Computed values

When NiO in Fm-3m is calculated with LAK, the V/N is 9.4 Å³ per atom. As measured, it has a volume of 9.12 Å³/atom (diffraction).

When Fe7C3 in Pnma is calculated with OFR2, the formation enthalpy is 0.05 eV per atom.

When CdI2-type ZrSe2 is calculated with vdW-DF2, the formation enthalpy is -1.38 eV per atom.

When cubic BaZrO3 in Pm-3m is calculated with vdW-DF2, the lattice parameter a is 4.291 Å. Measurements on it find a = 4.185 Å (cubic).

When HfB2O5 in P21/c is calculated with DFT-PBE, the calculated direct gap Eg^dir is 4.57 eV.

We ran revPBE+D3 on 2H-MoSe2 and found that its electronic dielectric constant is 15.1. In experiments on MoSe2 (P63/mmc), the electronic permittivity is 17.1 (2H, in the basal plane, infrared reflectivity).

When C15 ScNi2 is calculated with revPBE, the V/N is 14.1 Å³ per atom. When it is measured, the volume is 13.84 Å³/atom (diffraction).

We ran optB88-vdW on iron pyrite (FeS2) and found that its longitudinal wave velocity vl is 8.14 km/s, its transverse sound velocity vt is 5.16 km/s and its T_Debye is 708 K. Experimentally, it has a longitudinal speed of sound of 8.1 km/s (pyrite), a transverse speed of sound of 5.45 km/s (pyrite) and a Debye temperature of 637 K (calorimetric, from liquid-helium-range heat capacity).

When Tl6SeI4 in P4/mnc is calculated with rVV10, the V/N is 38.1 Å³ per atom. When Tl6SeI4 (P4/mnc) is measured, the volume is 37.04 Å³/atom (diffraction).

We ran r²SCANh on LaRu4Sb12 in Im-3 and found that its lattice parameter a is 9.300 Å. In the lab, it shows a = 9.278 Å (filled skutterudite, high-pressure synthesis).

When Fe2BP3O12 in P63/m is calculated with AM05, the m_spin(Fe) is 3.74 μB.

We ran DFT-PBEsol on FeAl in Pm-3m and found that its V/N is 11.5 Å³ per atom. In experiments on it, the volume is 12.32 Å³/atom (diffraction).